DFT results

Compound  Space group  System  measured  Theory  Remark  Result
Al2CO  Pmc21  (110) surface  -  HSE06, with the vacuum from r2SCAN  -  ionisation energy by HSE06 6.32 eV; electron affinity by HSE06 2.75 eV
ZrN/HfO2 (1.8 nm)/SiO2 (0.7 nm) stack with 1 Zr in the cap plane, 3 vacancies in the oxygen plane and 4 vacancies in the contact plane  -  -  -  GGA-PBEsol  -  work of separation 9.30 J/m²
PdTa2S6  C2/m  -  volume = 19.25 Å³/atom (diffraction)  r2SCAN+rVV10  -  volume 19.5 Å³ per atom
AcB4O6N  Pmn21, No. 31  -  -  r²SCAN  -  density 6.04 g/cm³; cohesive energy 6.78 eV/atom
Si: the Si(001) surface with 1 As, 2 Cl and 2 H added, structure b7cac4  -  -  -  r²SCAN  -  energy from the start -5.17 eV
Ru2AuAl3  P-3m1  -  -  r²SCAN  -  net magnetic moment 0.00 μB per atom
SrNi2B2C  I4/mmm  -  -  r²SCAN  -  net magnetic moment 0.00 μB per atom
Ga2IrLi  Fm-3m, No. 225  -  -  GGA-PBE  -  formation energy -0.48 eV per atom
defect chalcopyrite Al2ZnTe4  -  (100) slab, atoms: as cut  -  r2SCAN+rVV10  -  semilocal ionisation energy 6.13 eV; semilocal electron affinity 4.23 eV
CdLi2Cl4  Cmmm, No. 65  -  -  the Bethe-Salpeter equation (on r2SCAN's bands)  -  binding energy of the lowest singlet exciton by the Bethe-Salpeter equation 1.022 eV; height of the first bright exciton above the lowest singlet 595 meV; total oscillator strength of the first bright exciton 1.26 per nm³; best-polarised oscillator strength of the first bright exciton 3.8 per nm³; height of the lowest singlet exciton above the lowest triplet 286.3 meV
PmLiF4  I41/a, No. 88  -  -  r²SCAN  4f moments left out  net magnetic moment 0.00 μB per atom
rosiaite-type PbSb2O6  -  (0001) slab  -  r2SCAN+rVV10  -  semilocal ionisation energy 5.67 eV; semilocal electron affinity 3.02 eV
rock-salt LaS  Fm-3m, No. 225  -  density = 5.75 g/cm³ (293 K), cohesive energy = 281.16 kcal/mol  r²SCAN  -  density 5.56 g/cm³; cohesive energy 5.88 eV/atom; states at Fermi level 0.59 per eV per atom
WLi2S4  I-42m, No. 121  -  -  r2SCAN+rVV10  -  density 3.20 g/cm³; energy above competing phases 99 meV/atom; cohesive energy 4.36 eV/atom
MgRh3Te6  Pc  -  -  r²SCAN  -  net magnetic moment 0.00 μB per atom
Ta2VO6(AsO4)  P21/c  -  -  r2SCAN+rVV10  -  density 5.08 g/cm³; cohesive energy 6.34 eV/atom
Os3Re/Os(0001) (T = 400 °C, p = 100 Pa)  -  -  -  VASP (RPBE)  counted from water less hydrogen  energy of adsorbed O -0.31 eV
HfTe3O8  Ia-3, No. 206  -  -  PBE0  -  formation energy -1.65 eV per atom
AlAu6V2C  P2/m, No. 10  compare: mixture  -  GGA-PBEsol  -  volume in PBEsol 14.90 Å³ per atom; formation energy in PBEsol -0.267 eV per atom
SiC: 4H-SiC with 3 C added and 1 Si removed, structure 52ce0e  -  -  -  Ours   (PBEsol)  -  energy from the start -2.59 eV
Ni2Si  I4/mmm, No. 139  (103) slab, no spin  Ni2Si (Pnma): work function = 4.94 eV  GGA-PBE  -  work function 5.01 eV
L12 ScIr3  Pm-3m  -  -  r²SCAN  -  formation energy -0.66 eV per atom
NaIrS2  R-3m  -  -  r2SCAN+rVV10  -  formation energy -0.84 eV per atom
La3Mg3Ni2Al  P-62m  (11-20) surface, no spin  -  r²SCAN  -  surface energy 0.93 J/m²
Ge(111) terminated with 2/3 Cl and 1/3 H under +0.5% strain  -  -  -  VASP (PBE)  counted from the hydrogen-terminated face  added surface stress -0.359 N/m
GeTe  P63mc, No. 186  -  -  r2SCAN+rVV10  -  net magnetic moment 0.00 μB per atom
Zn2Ba4SiSb3  Cm, No. 8  -  -  r²SCAN  -  formation energy -0.86 eV per atom
Ti3Ge3Sb2S  Cmme, No. 67  -  -  r²SCAN  -  formation energy -0.56 eV per atom
CaO2  C2/c, No. 15  (10-1) slab  -  r2SCAN+rVV10  -  surface energy 0.69 J/m²
SnInF3  R-3, No. 148  (0001) slab, against: CdTe  -  r2SCAN+rVV10  -  semilocal ionisation energy 5.12 eV; semilocal electron affinity 2.87 eV
Ag2BaGe2  I4/mmm, No. 139  (103) slab  -  GGA-PBE  -  work function 3.44 eV
PaKF6  Cmme, No. 67  -  -  r²SCAN  -  volume 16.8 Å³ per atom